{"compound": "SnGe3O8", "space_group": "P3m1", "method": "revPBE+D3(BJ)", "theoretical band gap [eV]": 1.74}
{"compound": "ordered Cd0.5Zn0.5Se", "space_group": "#160", "method": "GGA-PBE", "volume per atom [Å^3/atom]": 26.5}
{"compound": "ordered AlP0.25As0.75", "space_group": "#121", "method": "GGA-PBE", "volume per atom [Å^3/atom]": 22.8}
{"compound": "ordered SnTe0.5Se0.5", "space_group": "#26", "method": "rVV10", "unit cell dimension a [Å]": 4.390, "cell parameter along the b axis [Å]": 4.735, "lattice constant c [Å]": 12.18, "calculated density [g cm⁻³]": 5.822, "mean distance to the closest neighbouring atom [Å]": 2.869}
{"compound": "ordered Mg0.5Hg0.5Cl2", "space_group": "#115", "method": "PBE+D3(BJ)", "calculated density [g cm⁻³]": 3.819, "mean distance to the closest neighbouring atom [Å]": 2.451}
{"compound": "BP", "system": "sheet", "method": "r2SCAN+D3(BJ)", "theoretical band gap [eV]": 1.10}
{"compound": "TaCoW2", "space_group": "#216", "method": "SevenNet-0 (machine-learned potential)", "remark": "not the ground state", "lowest zone-center optical phonon frequency (negative if imaginary) [cm⁻¹]": 90.52}
{"compound": "Al2Au", "space_group": "I4/mcm", "method": "PET-OMAD-S (machine-learned potential)", "volume per atom [Å^3/atom]": 17.1, "experimental value": "Al2Au (Fm-3m): volume = 18.00 Å³/atom (diffraction)"}
{"compound": "Ba3HfTi2O9", "space_group": "#123", "system": "at 3 GPa", "method": "GGA-PBEsol", "volume change [%]": -1.628}
{"compound": "ordered Hf0.75Zr0.25O2", "space_group": "#111", "system": "-2% uniaxial strain along [001]", "method": "GGA-PBEsol", "remark": "doubtful", "harmonic average of the effective mass of holes over crystal directions [mₑ]": 1.959}
{"compound": "Ge2Si3", "space_group": "Cm", "method": "GGA-PBEsol", "formation energy per atom [eV atom⁻¹]": 0.01}
{"compound": "ScGaO3", "space_group": "#194", "method": "LDA", "formation energy per atom [eV atom⁻¹]": -3.03}